Computed values

formula; symmetry; system; method; remark; result; measured
rock-salt HfC; Fm-3m; -; PBEsol; -; "mass density 12.94 g/cm^3; mean nearest-neighbour distance 2.303 Å; unit cell dimension a 4.607 Å; average distance d_avg from Hf to the 6 nearest atoms 2.303 Å"; density 12.76 g/cm³ (cubic, theoretical density), a = 4.638 Å (fcc)
MoTi; #67; -; PBEsol; -; softest optical mode frequency at q = 0 (negative if unstable) 76.64 cm-1; -
NiCuSn; I4mm; -; PBEsol; -; "electronic DOS in a window of about ±0.2 eV centered on the Fermi energy 0.380 states/eV per atom; average band velocity magnitude at E_F 7.312 10⁵ m/s; isotropic shear modulus μ (Hill approximation) 32.31 GPa; E_Hill 89.90 GPa; C11 148.5 GPa; C12 130.5 GPa"; -
MoNbSi; P3m1; on the lattice of TaNbSi; r2SCAN; -; calculated energy band gap 0.0 eV; -
Cu; #225; -; SevenNet-l3i5 (machine-learned potential); -; "longitudinal acoustic velocity (polycrystalline average) 4.833 km s⁻¹; isotropic aggregate V_S 2.121 km s⁻¹; Debye temperature from elastic constants 313.2 K"; longitudinal speed of sound 4700 m/s, or 4.7 km/s (typical value), transverse speed of sound 2.27 km/s (approximate), Debye temperature 344 K (fcc)
TiHfN; #31; -; PBEsol; -; bulk modulus 204 GPa; -
wurtzite BP; P63mc; +0.8% biaxial strain in the (11-20) plane; SCAN; -; calculated E_g^dir 2.988 eV; BP (F-43m): smallest direct gap 4.25 eV (film, photo- and electroreflectance)
half-Heusler HfNiSn; F-43m; +3.6% biaxial strain in the (001) plane; PBEsol; -; volume per atom 19 Å3/atom; unstrained HfNiSn (F-43m): volume 18.77 Å³/atom (diffraction)
ordered Sc0.5Al0.5N; #115; -; PBEsol; -; "unit cell dimension a 3.252 Å; cell parameter along the c axis 4.644 Å; mass density 3.378 g/cm^3; mean nearest-neighbour distance 1.967 Å"; -
ZrO2; #137; +3% strain applied along the [110] axis; rigid-ion Morse (force field); doubtful; "E(ε) − E(0) 18.91 meV/atom; σ (uniaxial, tension positive) 18.13 GPa"; -
A15 V3Si; -; pressure: 9 GPa; r2SCAN; -; electronic DOS in a window of about ±0.2 eV centered on the Fermi energy 1.393 states/eV per atom; -
rocksalt SrS; #225; biaxially strained by +4.5% in the (111) plane, cell otherwise fixed; HSE06@PBE; -; calculated energy band gap 3.5 eV; unstrained SrS (Fm-3m): band gap 4.1 eV (298 K)
rock-salt NaBr; Fm-3m; -1% biaxial strain in the (110) plane; r2SCAN; -; conduction-band effective mass 0.33 m_0; -
Hg2MgTe3; #156; -; LDA; -; "C44 11.44 GPa; polycrystalline Poisson's ratio ν (Hill average) 0.361; longitudinal acoustic velocity (polycrystalline average) 3.015 km s⁻¹; isotropic aggregate V_S 1.407 km s⁻¹; Debye temperature from elastic constants 147.2 K"; -
HfTiCN; #123; -; PBEsol; -; room-temperature resistivity 15 uOhm cm; -
B2 RuTi; -; -; PBE; without LO-TO splitting; highest phonon wavenumber at q = 0 (without LO–TO splitting) 217 cm-1; -